Computed values

Compound; Space group; Case; Method; Remark; Result; measured
Sr2ScNiO5; Ima2; -; PBE+U; -; maximum site-projected spin moment 2.020 μ_B; -
MoV3O8; C2/m; -; BLYP; -; net magnetic moment μ 0.39 μ_B/atom; -
TaW2ReSe8; P-6m2; -; PET-OMat-S (machine-learned potential); doubtful: it includes the strain energy of another functional's geometry; formation energy per atom -0.47 eV per atom; -
ZrHfSi2; P21/m; on the lattice of ZrTiSi2; DFT (PBEsol); -; "mean nearest-neighbour (NN) spacing 2.522 Å; Hf-site bond length averaged over the 7 nearest neighbours 2.688 Å"; -
LuS; P63/mmc; -; revPBE; doubtful: it includes the strain energy of another functional's geometry; formation energy per atom -1.59 eV per atom; LuS (Fm-3m): formation enthalpy -416.6 kJ/mol, or -2.159 eV/atom (powder, 298 K, Knudsen effusion mass spectrometry with Gibbs-Duhem integration)
AlBNAs; P-6m2; at the lattice parameters of AlBNP; r2SCAN+D3(BJ)-ATM; -; calculated bandgap 0.30 eV; -
sodium metaniobate; Amm2; -3% strain along [010], no Poisson relaxation; WC; -; m_e* 0.45 mₑ; -
η-AuSn4; Ccce; (010)-plane biaxial strain: +1.6%; WC; -; electronic DOS in a window of about ±0.2 eV centered on the Fermi energy 0.452 states/eV per atom; -
Sc2YN3; I4/mmm; (001)-plane biaxial strain: +0.8%; DFT (LDA); -; electronic DOS in a window of about ±0.2 eV centered on the Fermi energy 0.026 states/eV per atom; -
ordered In0.5Ga0.5P0.75As0.25; R3m; (0001)-plane biaxial strain: -1.5%; GFN1-xTB (tight binding); -; "strain-induced change in total energy 4.370 meV per atom; average in-plane normal stress (+ tensile, − compressive) -1.966 GPa"; -
BAlAsBi; R3m; -; WC; doubtful: the gap is so narrow that the bands may be inverted; hole eff. mass (directional harmonic avg.) 0.062 mₑ; -
Cs2SnBr4Cl2; I4/mmm; -; GW (G0W0@PBE); -; calculated bandgap 3.60 eV; -
aluminum(III) oxide; R-3; -; DFT (PBE); -; K_0 188 GPa; Al2O3 (corundum, R-3c): bulk modulus 251 GPa
ZnLa2P2Te; P-6m2; (0001)-plane biaxial strain: +1.5%; PET-MAD-S 1.6 (machine-learned potential); without LO-TO splitting; highest phonon wavenumber at q = 0 (without LO–TO splitting) 416 cm-1; -
ScZnAlO4; R3m; -2.4% biaxial strain in the (0001) plane; DFT (r2SCAN); -; V/N 10.5 Å³ per atom; -
Na2TlIn; F-43m; -; DFT (PBE); -; "electronic DOS in a window of about ±0.2 eV centered on the Fermi energy 0.324 states/eV per atom; avg. Fermi velocity v_F 6.988 10⁵ m/s; Voigt–Reuss–Hill shear modulus 6.83 GPa; Young's modulus (Voigt–Reuss–Hill average) 18.38 GPa; elastic stiffness constant C11 22.46 GPa; elastic stiffness constant C12 18.55 GPa"; -
LaYRh6Al4; P6/mmm; -; DFT (PBE); -; "volumetric mass density 7.580 g/cm^3; mean nearest-neighbour (NN) spacing 2.615 Å; cell parameter a 5.667 Å; c lattice constant 7.508 Å; Al-site bond length averaged over the 6 nearest neighbours 2.490 Å"; -
Sn3SiGe4; P3m1; -; PET-MAD-S 1.6 (machine-learned potential); -; V/N 27.2 Å³ per atom; -
Co; Fm-3m; +2.4% biaxial strain in the (001) plane; EAM (force field); -; "strain-induced change in total energy 8.732 meV per atom; average in-plane normal stress (+ tensile, − compressive) 4.726 GPa"; -
WZ indium monoarsenide; -; -; DFT (LDA); doubtful; "Voigt–Reuss–Hill shear modulus 26.47 GPa; Young's modulus (Voigt–Reuss–Hill average) 69.40 GPa; elastic stiffness constant C11 98.56 GPa; elastic stiffness constant C12 49.29 GPa; elastic stiffness constant C13 33.95 GPa; elastic stiffness constant C33 119.4 GPa"; InAs (F-43m): shear modulus 29.5 GPa (isotropic average of measured elastic constants), Young's modulus 74 GPa
PtAs2O6; P-31m; -; DFT (PBE); -; electronic DOS in a window of about ±0.2 eV centered on the Fermi energy 0.365 states/eV per atom; -
ScGaO3; R3c; (0001)-plane biaxial strain: -1%; DFT (PBEsol); -; V/N 10.6 Å³ per atom; -
CsP2BiSe6; P21; -; PBE+D4; -; m_e* 1.25 mₑ; -
ordered TiGaSn0.5Ge0.5; P4mm; -3.6% biaxial (001) strain at constant perpendicular cell length; DFT (PBEsol); -; "mean nearest-neighbour (NN) spacing 2.607 Å; minimum first-shell distance around Sn 2.563 Å; maximum first-shell bond length around tin 2.841 Å"; -